DFT results

At the bond-order (force field) level, rhombohedral ZnCdTe2 (R3m, #160) shows a lowest zone-centre optic mode frequency (negative when imaginary) of 62.17 cm-1. At the GFN1-xTB (tight binding) level, monoclinic Ge11Si (Cm, #8) shows a volume of 24.2 Å³/atom. At the DFT-PBE level, Mg2Zn3O5 (R3m) (-2.4% biaxial strain in the (0001) plane) shows a strain-induced change in total energy of 11.31 meV atom⁻¹ and an average in-plane stress (σ_xx + σ_yy)/2 (tensile > 0) of -6.059 GPa. According to SevenNet-l3i5 (machine-learned potential), TaMoC2 (Pmm2) has a bulk modulus B_0 of 233 GPa. According to revPBE+D3(BJ), stage-1 RbC8 (-1.2% uniaxial deformation along [010]) (remark: doubtful) has a density of states N(E) averaged over approximately E_F ± 0.4 eV of 0.183 states/eV per atom. According to DFT (LDA), rhombohedral AlGaPAs (R3m, #160) has a hole effective mass m_h* harmonically averaged over directions of 0.222 m_0. According to MACE-MPA-0 (machine-learned potential), orthorhombic Sn2Ag3Ni3 (Pmm2, #25) has a bulk modulus B_0 of 99 GPa. At the PET-OMat-S (machine-learned potential) level, monoclinic Fe2Pd (C2/m, #12) (remark: not the ground state; doubtful: it relaxed to a cell whose proportions differ from the given one's by over 8%) shows a bulk modulus B_0 of 151 GPa. According to PET-OMat-S (machine-learned potential), NaK3H4 (Pmmm) (remark: without LO-TO splitting) has a highest Γ-point phonon frequency of 814 cm-1. Experimentally, ZrO2 (Fm-3m) has a volume of 11.34 Å³/atom (diffraction). At the LAK level, cubic ZrO2 shows a volume of 11.3 Å³/atom. According to DFT (LDA), Sc2BiAlO6 (R3) has a volume of 11.2 Å³/atom. According to PET-OMat-S (machine-learned potential), PtNi3Ge2Si2 (Pm) (+1.2% biaxial strain in the (100) plane) has a volume of 13.9 Å³/atom. At the DFT-PBE level, SrPbRu2O6 (I-42m) shows a net magnetization of 0.35 Bohr magnetons per atom. At the DFT-PBEsol level, Mg3Zn5O8 (P3m1) (+3% uniaxial strain along [1-100]) shows a mean transverse normal strain of -1.120 %. At the PET-OMat-S (machine-learned potential) level, tetragonal Cd3Mg3As4 (P-42m, #111) shows a lowest zone-centre optic mode frequency (negative when imaginary) of -56.63 cm-1. According to DFT-PBEsol, trigonal Ga5InN6 (P31m, #157) (-2% (10-10) biaxial strain) has a c-axis length of 5.159 angstrom, a ρ_calc of 6.491 g/cm³, a mean nearest-neighbour (NN) spacing of 1.939 angstrom, a shortest Ga nearest-neighbour distance of 1.908 angstrom, a longest Ga bond length in the first coordination shell of 1.967 angstrom and an out-of-plane strain normal to (10-10) of 1.520 %. According to DFT-PBE, rhombohedral Al2GaLuO6 (R3, #146) ((10-10) in-plane biaxial strain of +2.4%, no out-of-plane cell relaxation) has an average electron effective mass of 0.34 m_0. At the DFT-r2SCAN level, a sheet of CuInP2Se6 (+2% uniaxial strain along a shortest lattice vector, other dimensions held) shows a conduction band minimum below the vacuum level of 4.42 eV. At the DFT-PBE level, tetragonal Al3Y2N5 (I4/mmm, #139) shows a formation energy from the elements of -1.21 eV per atom. According to rigid-ion Morse (force field), rhombohedral ZrGeO4 (R-3m, #166) has a shear modulus (VRH average) of 16.22 GPa, a Young's modulus (Voigt–Reuss–Hill average) of 46.20 GPa, a C11 of 131.1 GPa, a C12 of 91.30 GPa, a C13 of 82.10 GPa and a C33 of 138.8 GPa. At the DFT-r2SCAN level, tetragonal Ca4SeTe3 (P-4m2, #115) shows a ρ_calc of 3.418 g/cm³, a mean nearest-neighbour (NN) spacing of 2.983 angstrom, a cell length a of 5.445 angstrom, a c-axis length of 10.20 angstrom and a mean distance d_avg of the 4 nearest atoms from the Ca site of 3.019 angstrom. At the DFT-r2SCAN level, rhombohedral Ru4Ge3Si (R3, #146) (-0.75% (0001) biaxial strain) shows an out-of-plane strain normal to (0001) of 0.448 %. At the PW91 level, a nanosheet of SnSe (remark: doubtful: the cell's symmetry or starting geometry may have kept it from a lower structure) shows a conduction band minimum below the vacuum level of 3.52 eV. At the DFT-PBE level, β-Ge3N4 (+1.5% uniaxial deformation along [0001]) shows an average electron effective mass of 0.21 m_0. At the PET-OMat-S (machine-learned potential) level, orthorhombic FeTiO4 (C222, #21) (+1.5% uniaxial deformation along [110]) shows a strain-induced change in total energy of 1.088 meV atom⁻¹ and a stress along the uniaxial loading direction (positive for tension) of 1.981 GPa. According to RPBE, orthorhombic SnZn2O4 (Pbam, #55) (remark: doubtful) has a hole effective mass m_h* harmonically averaged over directions of 4.445 m_0. At the DFT (LDA) level, orthorhombic Al3P2As (Imm2, #44) (+2.4% (001) biaxial strain) shows a strain-induced change in total energy of 8.606 meV atom⁻¹ and an average in-plane stress (σ_xx + σ_yy)/2 (tensile > 0) of 2.729 GPa. At the DFT-PBEsol level, monoclinic Zr3GeSi2N8 (Pm, #6) shows a ρ_calc of 4.491 g/cm³, a mean nearest-neighbour (NN) spacing of 1.852 angstrom, a cell length a of 8.105 angstrom, a unit-cell edge length b of 3.181 angstrom, a c-axis length of 8.269 angstrom and a cell angle beta (conventional cell) of 116.8 °. At the DFT-PBEsol level, orthorhombic Sn2Al2Sr3 (Immm, #71) ((001) in-plane biaxial strain of +4.5%, no out-of-plane cell relaxation) shows a mean nearest-neighbour (NN) spacing of 3.034 angstrom, a shortest Sn nearest-neighbour distance of 2.782 angstrom and a longest Sn bond length in the first coordination shell of 2.782 angstrom. According to DFT (LDA), rhombohedral WAlN2 (R-3m, #166) (remark: doubtful: it includes the strain energy of another functional's geometry) has a formation energy from the elements of -1.02 eV per atom. Experimentally, HfSiO4 (hafnon (zircon structure), I41/amd) has a formation enthalpy of -2050.6 kJ/mol, or -3.5422 eV/atom (298 K, drop solution calorimetry). According to MACE-MPA-0 (machine-learned potential), tetragonal HfSiO4 (I-4m2, #119) has a formation energy from the elements of -3.09 eV per atom. According to PET-MAD-S 1.6 (machine-learned potential), monoclinic Ge5SnN8 (Pm, #6) (remark: without LO-TO splitting) has a highest Γ-point phonon frequency of 935 cm-1.